First-principles data

r²SCAN gives La4C4S3O (Cm, no. 8) a ρ_calc of 4.544 g/cm3, an average nearest-neighbor distance of 2.166 Å, a unit-cell edge length a of 17.43 Å, a cell parameter along the b axis of 4.201 Å, a cell length c of 7.881 Å and an angle β between the conventional lattice vectors a and c of 114.9 degrees.

PET-OMat-S (machine-learned potential) predicts that ordered Zr0.25Ti0.75S2 (R-3m, no. 166) has a frequency of the lowest Γ-point optical mode (negative values denote imaginary frequencies) of -92.25 cm^-1.

MACE-MPA-0 (machine-learned potential) predicts that the hafnium titanium carbide HfTi2C3 (P3m1, no. 156) has a VRH shear modulus G of 45.03 GPa, a Hill-averaged Young's modulus of 124.0 GPa, an elastic stiffness coefficient c11 of 245.6 GPa, an elastic stiffness coefficient c12 of 142.3 GPa, an elastic stiffness coefficient c13 of 131.6 GPa and an elastic stiffness coefficient c33 of 210.4 GPa.

AM05 gives BaAg2SiS4 (I222) a computed Eg (direct) of 1.329 eV. In experiments on BaAg2SiS4 (I-42m), the smallest direct gap is 2.7 eV (powder, diffuse reflectance).

GGA-PBEsol predicts that FrCsAgGaCl6 (F-43m) (on the lattice of FrCsAgInCl6) has a computed band gap of 0.87 eV.

SevenNet-0 (machine-learned potential) predicts that the magnesium mercury oxide Mg6HgO7 (I4/mmm, no. 139) (remark: without LO-TO splitting) has a highest Γ-point phonon frequency of 597 cm^-1.

r²SCAN predicts that the Ti-Re-Mo-Ni compound Ti6ReMoNi4 (I4/mmm, no. 139) has an atomic volume of 14.1 Å³/atom.

HSE gives the scandium gallium aluminum nitride ScGaAl2N4 (P3m1, no. 156) (-1.5% strain along the [0001] axis, no transverse cell relaxation) a computed Eg (direct) of 4.428 eV.

PET-OMat-S (machine-learned potential) predicts that the iridium platinum silicide IrPtSi2 (Pmc2_1, no. 26) (remark: without LO-TO splitting) has a highest Γ-point phonon frequency of 425 cm^-1.

GGA-PBEsol predicts that CaSnO3 (R-3) (+1% biaxial strain in the (0001) plane) has a strain-induced change in total energy of 2.412 meV per atom and an avg. in-plane stress (+ = tension) of 2.881 GPa.

WC predicts that the cobalt platinum nickel silicide CoPt2NiSi2 (R3m, no. 160) has a density of states within about 0.2 eV of the Fermi energy of 0.335 states/eV per atom.

GGA-PBEsol predicts that GeSiCSn (R3m, no. 160) has a density of states within about 0.2 eV of the Fermi energy of 0.050 states/eV per atom.

DFT-LDA gives Sn3S2BrCl (Cm, no. 8) (remark: doubtful: it relaxed to a cell whose proportions differ from the given one's by over 8%) a me* of 0.24 m_0.

r²SCAN predicts that orthorhombic vanadium pentoxide (Pmmn, no. 59) (remark: doubtful: two programs disagree under PBEsol) has a cell parameter along the b axis of 11.52 Å, a cell length c of 4.373 Å and a minimum distance from O to its nearest neighbors of 1.573 Å. When it is measured, a = 3.545, b = 11.498, c = 4.345 Å (diffraction, on the paper's own axes).

DFT-LDA gives ordered Al0.75In0.25As (P-43m, no. 215) (at 6 GPa) an atomic volume of 21.9 Å³/atom.

DFT-LDA predicts that the beryllium mercury magnesium telluride BeHgMgTe3 (Imm2, no. 44) (remark: doubtful: it includes the strain energy of another functional's geometry) has a formation energy from the elements of -0.39 eV/atom.

vdW-DF3-opt1 gives ordered CdI0.5Cl1.5 (Cm, no. 8) a formation energy from the elements of -1.14 eV/atom.

DFT-LDA gives the barium strontium osmium hydride BaSrOsH6 (F-43m, no. 216) an atomic volume of 12.7 Å³/atom.

HSE predicts that PdGaIn4 (P4/mmm) has a computed band gap of 0.00 eV.

PET-OMAD-S (machine-learned potential) gives ordered InAs0.25P0.75 (Pm-3m, no. 221) a VRH shear modulus G of 35.70 GPa, a Hill-averaged Young's modulus of 92.71 GPa, a highest zone-center phonon frequency of the computed cell of 244.7 cm^-1, an alloy formation enthalpy from the Fm-3m parent compounds InP and InAs of 11.26 meV per atom, a ν_VRH of 0.298 and a longitudinal sound speed in the polycrystalline material of 4.468 km/s.

HSE predicts that hexagonal zirconium monoxide (P-62m, no. 189) (+3.6% [0001]/[1-100] shear strain) has a density of states within about 0.2 eV of the Fermi energy of 0.018 states/eV per atom, a strain-induced change in total energy of 7.451 meV per atom and a τ of 5.219 GPa.

r2SCAN+D3(BJ) predicts that magnesium telluride (MgTe) (R-3m, no. 166) (+0.5% biaxial strain parallel to (0001)) (remark: without LO-TO splitting) has a highest Γ-point phonon frequency of 257 cm^-1.

r²SCAN predicts that Y2O2Te (I4/mmm) has an atomic volume of 19.2 Å³/atom.

v2-sregTM predicts that YRhIn2 (Cmcm) (-0.8% biaxial strain in the (100) plane) has a computed band gap of 0.00 eV.